Calculated properties

Task: estimate the MACE-MPA-0 (machine-learned potential) result for TiPt2Al5 in I4/mmm.
Answer: enthalpy of formation -0.68 eV per atom

Q: What does RPA@r2SCAN give for Ir₂PtCoSi₅ in P3m1?
A: The enthalpy of formation is -0.32 eV per atom.

Q: What does r2SCAN+D3(BJ) give for C₁₈H₈N₄O₂ in C2/m?
A: The a-axis lattice constant is 10.35 Å, the b lattice parameter is 15.96 Å, the length of lattice vector c is 3.719 Å, the crystal density is 1.693 g/cm³, the mean distance to the closest neighbouring atom is 1.201 Å and the cell angle beta (conventional cell) is 94.12 degrees.
In the lab, C18H8N4O2 (C2/m) shows a = 10.591, b = 16.035, c = 3.802 Å (296 K, X-ray diffraction, on the paper's own axes).

Task: estimate the HSE06 result for RbKSrCr2O8 in R3m (+4.5% biaxial strain in the (0001) plane).
Answer: conduction-band effective mass 2.74 m_e

Q: What does vdW-DF3-opt2 give for Pb₂TlF₅ in I4/mmm (in the CsPb₂F₅ lattice)?
A: The theoretical smallest direct gap is 3.621 eV.

Q: What does PET-OMat-S (machine-learned potential) give for PdIr₂Si₂ in P4/mbm?
A: The minimum optical phonon frequency ω_min at the Γ point (imaginary modes negative) is 34.02 cm^-1.

Q: What does SG4 give for AlIn₄P₄As in R3m?
A: The enthalpy of formation is -0.19 eV per atom.

Task: estimate the rev-vdW-DF2 result for 2H-WS2 in P63/mmc (+3.6% shear strain between [11-20] and [1-100]) (remark: doubtful).
Answer: conduction-band effective mass 0.54 m_e

Q: What does MACE-MPA-0 (machine-learned potential) give for Pt₂Fe₃Rh₂Ir in Fmmm?
A: The incompressibility is 229 GPa.

Q: What does SCAN give for Al₂Ga₂PAs₃ in P3m1 (-1% axial strain in the [0001] direction)?
A: The theoretical energy gap is 1.42 eV.

Task: estimate the SG4 result for AgTi in P4/mmm.
Answer: incompressibility 126 GPa

Q: What does r²SCAN give for Ge₂Si₂C in Imm2 (at 12 GPa)?
A: The maximum first-shell Ge–neighbour separation r_max is 2.312 Å and the change in cell volume is -8.629 %.

Task: estimate the LDA result for ordered AlAs₀.₅Sb₀.₅ in R3m.
Answer: polycrystalline transverse sound velocity 2.972 km s⁻¹ and θ_D from elastic constants 335.0 K

Q: What does PBEsol give for Pt₃Ta in Pmmn (in the TaAu₃ lattice)?
A: The θ_D from elastic constants is 226.2 K.

Q: What does mBEEF give for LiSbO₃ in R3̄c?
A: The hole effective mass (harmonic mean over directions) is 2.406 m_e.

Q: What does MACE-MPA-0 (machine-learned potential) give for PbAgNi₂ in P4/mmm?
A: The incompressibility is 100 GPa.

Q: What does HSE06 give for Bi₂Ba₂O₅ in Ima2?
A: The theoretical energy gap is 2.25 eV.

Q: What does LDA give for Ni₂Ir₂Ge₃Si in Pm (+3% equibiaxial strain in (010))?
A: The theoretical energy gap is 0.00 eV.

Q: What does HSE06 give for Ga₅In₃P₇Sb in Pm?
A: The theoretical smallest direct gap is 0.330 eV.

Q: What does r²SCAN give for In₃Rh₂Ru in I4/mmm (+1.5% equibiaxial strain in (001))?
A: The cell volume per atom is 16.7 A^3/atom.

Q: What does vdW-DF2 give for W₂ZrS₈ in P3̄m1?
A: The enthalpy of formation is -0.91 eV per atom.

Task: estimate the PBEsol result for B₄P₃As in I4̄2m (-3% strain along the [001] axis, no transverse cell relaxation) (remark: doubtful).
Answer: orientationally averaged electronic relative permittivity ε_r,∞ 9.583 and long-wavelength index of refraction (isotropic average) 3.096

Task: estimate the B1WC result for NbCa₂N₃ in C2/c (-3% equibiaxial strain in (010)).
Answer: theoretical smallest direct gap 3.410 eV

Q: What does PBEsol give for V6Cr5Zn in Immm?
A: The incompressibility is 223 GPa.